Simulation summary

(101̄4)-oriented rhombohedral dysprosium iridium boride Dy₃Ir₇B₂ surface in No. 166 by r2SCAN meta-GGA -> work function Φ 3.72 eV
(211)-oriented Cr3Si-type Ti₃Pt surface by r2SCAN meta-GGA -> surface energy per unit area 2.29 J/m^2
Ti2Sn3 in Cmce by r2SCAN meta-GGA -> ΔE_f -0.30 eV/atom
β-VTeO₄ by r2SCAN meta-GGA (remark: the magnetic order is undecided) -> maximum local moment m_max 0.69 μB, μ_0M 0.14 T, energy gain of the FM state over the most stable alternative spin configuration 0.0 meV per magnetic atom
tetragonal Ba-Sr-Mg compound Ba₄Sr₃Mg in No. 123 by r2SCAN meta-GGA -> mass per unit volume 3.03 g cm⁻³, energy relative to competing phases 16 meV per atom, cohesion energy 1.92 eV/atom, N(E_F) 0.79 per eV per atom
monoclinic Te₂O₅ (ditellurium pentoxide) in No. 4 by derived from diffusion Monte Carlo on cohesion (with LDA's fixed nodes) and from the RPA on formation and cohesion (on r²SCAN's orbitals) -> RPA underestimation of the cohesive energy -0.01 eV/atom
rhombohedral Ca₃(AsO₄)₂ (calcium arsenate) in No. 166 by r²SCAN+rVV10 -> ΔE_f -2.53 eV/atom [experiment: Ca3(AsO4)2 (R3c): formation enthalpy -3330.5 kJ/mol (298 K)]
orthorhombic palladium sulfide Pd₂S₃ in No. 59 by rev-vdW-DF2 -> mass per unit volume 4.95 g cm⁻³, energy relative to competing phases 108 meV per atom
hexagonal Ho₃CuGeS₇ in No. 173 by DD-r²SCANH (remark: 4f levels left out) -> calculated electronic band gap 2.97 eV
rhombohedral Be₂TeSe in No. 160 by r2SCAN meta-GGA -> net magnetic moment μ 0.00 μB/atom
SrAl2As2O7 in R32 by the RPA on formation and cohesion (on r²SCAN's orbitals) (remark: from grey As) -> RPA formation energy -2.60 eV/atom
CsSe4 in Pbcm by HSE06 hybrid DFT -> calculated minimum direct band gap 1.67 eV, calculated band gap including spin-orbit coupling 1.62 eV
Zr3Cu3C in Fd-3m by PBEsol+DMFT at 600 K with a fixed double counting, paramagnetic -> energy gap from paramagnetic DMFT 0.0 eV, effective mass enhancement from dynamical mean-field theory 1.00, DMFT electronic specific heat coefficient per formula unit 9.7 mJ/(mol K²), largest DMFT instantaneous local moment m_inst along the spin quantisation axis 0.38 μB, largest screened local moment along one axis from paramagnetic DMFT 0.00 μB
orthorhombic magnesium cadmium sulfide MgCd₂S₃ in No. 36 by HSE06 hybrid DFT -> calculated minimum direct band gap 2.94 eV
B2 FeCo in Pm-3m by DFT (PBEsol) -> net magnetic moment μ 2.23 μB/atom [experiment: saturation moment per atom 2.5 μB (ordered CsCl type, 298 K, atomically ordered, approximate value)]
Ag2CdSiS4 in Pmn21 by HSE06 hybrid DFT -> calculated electronic band gap 2.21 eV [experiment: band gap 2.56 eV (powder, diffuse reflectance)]